DFT results

DFT (LDA) predicts that CaSnO3 [R3m] has a density of 5.327 g/cm³, a mean distance to the nearest neighbour of 2.062 Å, a lattice constant a of 5.621 Å, a lattice constant c of 7.067 Å and a shortest distance from Sn to another atom of 1.984 Å. When CaSnO3 (perovskite type, Pnma) is measured, the density is 5.572 g/cm³ (X-ray cell volume).
DFT-PBEsol gives Bi3Li2NaS6 [C2/m] (+3% (010) biaxial strain) a calculated band gap of 1.33 eV.
DFT-PBE predicts that CsCuBr3 (cesium copper tribromide) [P6_3/mmc] has a volume of 32.5 Å³ per atom. When CsCuBr3 (C2221) is measured, the volume is 30.98 Å³/atom (diffraction).
PBE0@PBE gives HfO3Sn [R-3] (-4.5% (0001) biaxial strain) a calculated smallest direct gap of 4.729 eV.
PET-OMat-S (machine-learned potential) gives N6Sc5V [P-3m1] a bulk modulus of 199 GPa.
DFT-PBE predicts that RuCoNiSi6 [I4mm] has a formation energy of -0.38 eV per atom.
DFT-PBE predicts that Cd2MgTe4Zn [I-4] (remark: without LO-TO splitting) has a highest zone-center phonon frequency of 245 cm⁻¹.
DFT-PBEsol predicts that C2TaZr [P4/mmm] (+1.6% (001) biaxial strain) has a calculated band gap of 0.00 eV.
SevenNet-0 (machine-learned potential) predicts that PPt2SnY [P4/nmm] has a volume of 20.1 Å³ per atom.
DFT (LDA) predicts that B2CoFe2Ni [Fmm2] has a volume of 8.2 Å³ per atom.
DFT (r2SCAN) predicts that Mn4InAlB4 [Cmmm] (spins ferromagnetic) has a calculated band gap of 0.00 eV.
DFT-PBE gives layered hexagonal aluminum nitride (+1.5% biaxial strain in (10-10), no Poisson relaxation) a mean distance to the nearest neighbour of 1.925 Å, a shortest distance from N to its first shell of neighbours of 1.925 Å and a longest distance from N to its first shell of neighbours of 2.125 Å.
MACE-MPA-0 (machine-learned potential) gives ordered Sc0.5In0.5N [Cm] a volume of 15.3 Å³ per atom.
optB88-vdW gives Al2NP [P3m1] an elastic constant C44 of 55.55 GPa, a Poisson's ratio (Hill average) of 0.257, a Vickers hardness (empirical estimate) of 9.646 GPa, a longitudinal speed of sound in a polycrystal of 8.524 km/s, a transverse speed of sound in a polycrystal of 4.872 km/s and an elastic Debye temperature of 649.8 K.
CHGNet 0.3.0 (machine-learned potential) gives CoIn2Li4Zn [R3m] (+1.6% (10-10) biaxial strain) an energy relative to the unstrained cell of 1.352 meV/atom and a mean in-plane stress, positive in tension of 0.874 GPa.
DFT-PBE gives MoNbSe4 [Cmmm] a formation energy of -0.44 eV per atom.
AM05 gives Co2Fe3Ni [P4/mmm] (-3.6% biaxial strain in (001), no Poisson relaxation) a net magnetic moment of 1.98 μB per atom.
PBE+D3(BJ) predicts that H4O3Sr [Pmc2_1] (+1.6% biaxial strain in (100), no Poisson relaxation) has a mean distance to the nearest neighbour of 1.197 Å, a shortest distance from H to its first shell of neighbours of 0.975 Å and a longest distance from H to its first shell of neighbours of 1.015 Å.
PBE+D2 predicts that MoSeTe [P6_3mc] (+1% (0001) biaxial strain) has a calculated smallest direct gap of 1.144 eV.
MEAM (force field) gives Ti3Ni3Al2 [Pm] (+2% uniaxial strain along [001]) a volume of 14.0 Å³ per atom.
HSE06@PBE gives O5SiW [I4mm] (at 20 GPa) a calculated band gap of 3.64 eV.
PBE+D3 gives InSr2TlZn4 [R-3m] a bulk modulus of 35 GPa.
WC predicts that In2O [Pn-3m] has a volume of 22.0 Å³ per atom.
DFT-PBE gives La3Mn4Pb4 [I-42m] a volume of 25.1 Å³ per atom.
DFT-PBEsol gives TaSi2 (tantalum disilicide) [Fddd] a density of states at the Fermi level of 0.311 states/eV per atom.
MS2 gives Al3AsP2 [P3m1] ([0001] axis strained uniaxially by -0.75%) a volume of 21.2 Å³ per atom.
SevenNet-l3i5+D3(BJ) (machine-learned potential) gives LiPO3 [R3m] a formation energy of -1.97 eV per atom. Experimentally, LiPO3 (monoclinic, P2/c) has a formation enthalpy of -1254.8 kJ/mol, or -2.601 eV/atom (298 K).
DFT-PBE gives PbGeO3 (lead metagermanate) [R3c] a volume of 11.8 Å³ per atom. As measured, PbGeO3 (R-3) has a volume of 17.08 Å³/atom (293 K, diffraction).
DFT-PBE gives Cr5Fe7Y [Imm2] (+2% (001) biaxial strain) (remark: doubtful) a density of states within about 0.4 eV of the Fermi level of 1.080 states/eV per atom, a spin polarisation near the Fermi level of -3.86 % and a largest spin moment on one atom of 1.991 μB.
PBE+U predicts that Zn2Cr3SbO8 [C2/m] has a formation energy of -2.00 eV per atom.
DFT (LDA) predicts that wurtzite indium antimonide [P6_3mc] has a volume of 33.7 Å³ per atom. In the lab, InSb (F-43m) shows a volume of 33.85 Å³/atom (diffraction).
SevenNet-l3i5 (machine-learned potential) gives δ-tungsten mononitride a formation energy of -0.12 eV per atom. Measurements on it find a formation enthalpy of -24.5 kJ/mol (δ, WC-type, 298 K).